Simulation summary

| formula | space group | case | theory | result | experimental value |
|---|---|---|---|---|---|
| C₄H₂N₂O₄ | P2₁/c, no. 14 | under 4.5 GPa pressure | sX-LDA | computed electronic band gap 3.58 eV | - |
| Sn2Si4GeC | Pm | - | AM05 | computed electronic band gap 0.00 eV | - |
| ordered PbS₀.₂₅Se₀.₂₅Te₀.₅ | Imma, no. 74 | Imma-type order, 46% pairs of dissimilar atoms | GFN1-xTB (tight binding) | cell volume per atom 27.1 Å3/atom | - |
| Co₃VB₂ | P6/mmm, no. 191 | - | r2SCAN meta-GGA | cell volume per atom 9.3 Å3/atom | - |
| HfTiFe3P2 | R3m | - | MACE-MPA-0 (machine-learned potential) | second-order elastic constant C44 92.77 GPa; polycrystalline Poisson's ratio ν (Hill average) 0.328; polycrystalline P-wave velocity 6.186 km/s; v_t (polycrystal) 3.131 km/s; Debye characteristic temperature from elastic data 449.2 K | - |
| SnPb₃SeTe₂S | C2, no. 5 | - | PET-OMat-S (machine-learned potential) | ΔH_f -0.43 eV per atom | - |
| C₂N₂S | Pbca, no. 61 | - | r2SCAN meta-GGA | CBM effective mass 1.61 m₀ | - |
| V4W | R-3m | - | DFT-LDA | computed electronic band gap 0.00 eV | - |
| GaPt₆Mg | P4/mmm, no. 123 | - | DFT (PBEsol) | ΔH_f -0.51 eV per atom | - |
| MgCaF₄ | Cmcm, no. 63 | - | r2SCAN meta-GGA | density 3.014 g cm⁻³; nearest-neighbor distance averaged over all atoms 2.017 Å; unit-cell edge length a 3.878 Å; unit-cell edge length c 5.367 Å; mean distance d_avg of the 8 nearest atoms from the Ca site 2.485 Å | - |
| WBi₂O₆ | Aea2, no. 41 | +2% (100) biaxial strain | DFT (PBEsol) | cell volume per atom 14.2 Å3/atom | unstrained WBi2O6 (Pca21): volume 13.53 Å³/atom (296 K, diffraction) |
| Sc3Ag3ReSe8 | R-3m | - | HSE06 hybrid DFT | m_h* (harmonic average over directions) 0.284 m₀; max. atomic spin moment m_s 2.262 μB | - |